Simulation summary

compound	symmetry	case	theory	remark	result	lab value
cubic trilithium antimonide	-	-	PET-OMAD-S (machine-learned potential)	-	bulk modulus 33 GPa	-
Cu4O8SiSn	C2/m, #12	-	DFT (PBEsol)	-	volume 10.5 Å³/atom	-
LaLi2GaO4	C2/m	at 10 GPa	DFT (PBE)	-	calculated smallest direct gap 2.723 eV	-
BiCl8Ta	P2, #3	-	PET-OMat-S+D3(BJ) (machine-learned potential)	-	lowest optical phonon at the zone centre (negative if imaginary) 27.34 cm⁻¹	-
Ca5O6Zn	P-3m1, #164	-	DFT (PBE)	-	calculated band gap 3.62 eV	-
Co4Ge3Si	Cm, #8	-	DFT (PBE)	-	density of states within about 0.2 eV of the Fermi level 0.530 states/eV per atom	-
C5GeSi5Sn	Pm, #6	-	SevenNet-l3i5 (machine-learned potential)	-	formation energy 0.19 eV/atom	-
vacancy-ordered double perovskite caesium hafnium chloride	-	-	SevenNet-l3i5 (machine-learned potential)	-	volume 34.5 Å³/atom	-
BiGaO3	Imma, #74	-	DFT (PBEsol)	-	calculated band gap 1.23 eV	-
Be12Ta	I4/mmm	-	DFT (PBEsol)	-	density 4.277 g/cm³; mean distance to the nearest neighbour 2.164 Å; lattice constant a 7.299 Å; lattice constant c 4.214 Å; mean distance from the Ta site to its 20 nearest neighbours 2.679 Å	density = 4.18 g/cm³ (given as specific gravity), a = 7.334, c = 4.267 Å (ThMn12 type)
defect chalcopyrite mercury selenogallate	I-4, #82	-	r²SCAN+rVV10	-	calculated band gap 1.38 eV	band gap = 1.95 eV (single crystal, photoelectric measurements)
CaCdAsI	Pmm2	at 1 GPa	DFT (PBE)	-	mean electron effective mass 0.22 m_e	-
BiInSb4Te9	-	2D sheet, isotropic in-plane strain of -1.6%	DFT (PBE)	-	mean electron effective mass 0.48 m_e	-
SSeV	-	2D sheet, in the unit cell of MoSSe	DFT (PBEsol)	-	density of states within about 0.2 eV of the Fermi level 0.495 states/eV per atom; spin polarisation near the Fermi level -9.54 %; largest spin moment on one atom 0.723 μB	-
K2AgSbI6	Fm-3m	at 2 GPa	DFT (PBE)	-	lattice constant a 11.69 Å; density 4.451 g/cm³; mean distance to the nearest neighbour 3.141 Å; mean distance from the Sb site to its 6 nearest neighbours 2.959 Å	-
MnNbSi2	Pmn21, #31	-	DFT (PBEsol)	-	volume 13.3 Å³/atom	-
Al2S3	R-3c	+2% biaxial strain in the (0001) plane	SevenNet-l3i5 (machine-learned potential)	-	energy relative to the unstrained cell 8.445 meV/atom; mean in-plane stress, positive in tension 3.746 GPa	-
delafossite CoO2Pd	R-3m, #166	uniaxial strain ε = -1.5% along [11-20]	PET-OMat-S (machine-learned potential)	-	volume 10.4 Å³/atom	-
ReW7	P-4m2, #115	-	PBEsol+SOC	doubtful: it includes the strain energy of another functional's geometry	formation energy 0.10 eV/atom	-
Ge8Si5Sn3	Cm, #8	Cm site ordering, fraction of unlike pairs = 54%	PET-OMat-S (machine-learned potential)	-	volume 24.6 Å³/atom	-
LaYS3 (lanthanum yttrium sulfide)	P3m1, #156	uniaxial strain ε = -0.5% along [11-20]	DFT (PBEsol)	-	lowest optical phonon at the zone centre (negative if imaginary) 83.61 cm⁻¹	-
cubic zirconium oxide	-	-	revPBE	-	lowest optical phonon at the zone centre (negative if imaginary) 210.7 cm⁻¹	-
NaMnO2 (sodium manganese(III) oxide)	P2/c, #13	-	SevenNet-l3i5+D3(BJ) (machine-learned potential)	-	volume 11.0 Å³/atom	NaMnO2 (C2/m): volume = 10.70 Å³/atom (diffraction)
NdSb (neodymium monoantimonide)	I4/mmm, #139	strained +1.5% in shear between [100] and [001]	DFT (PBEsol)	-	calculated band gap 0.00 eV	-
Ag2ZnSnS4 (AZTS)	I-42m, #121	-	HSE06@PBE	-	calculated band gap 1.22 eV	-
Ba2YNbO6 (barium yttrium niobate)	Fm-3m, #225	(111)-plane biaxial strain: -1%	HSE06@PBE	-	calculated band gap 4.88 eV	unstrained Ba2YNbO6 (Fm-3m): band gap = 3.8 eV (powder, diffuse reflectance)
CaF4Mg	Cmmm, #65	uniaxial strain ε = +2.4% along [100]	DFT (PBE)	-	energy relative to the unstrained cell 2.621 meV/atom; uniaxial stress, positive in tension 2.955 GPa	-
S5Sc2Zn2	P-3m1, #164	-	DFT-LDA	-	volume 17.7 Å³/atom	-
PbSiO3 (lead(II) metasilicate)	Pm-3m, #221	-	DFT (PBE)	-	hole mass (harmonic mean over directions) 0.499 m_e	-
Al3Ir	C2/m, #12	-	DFT (PBE)	-	density 7.653 g/cm³; mean distance to the nearest neighbour 2.622 Å; lattice constant a 8.881 Å; lattice constant b 2.932 Å; lattice constant c 4.601 Å; β of the conventional cell 98.39 °	-
O4Sn3Zn	Fmm2, #42	-	PBE+D3(BJ)	-	energy relative to the Pmm2 order with 35% unlike pairs -9.389 meV/atom	-
MnNi6Pd	P4/mmm, #123	-	r2SCAN meta-GGA	-	net magnetic moment 1.04 μB/atom	-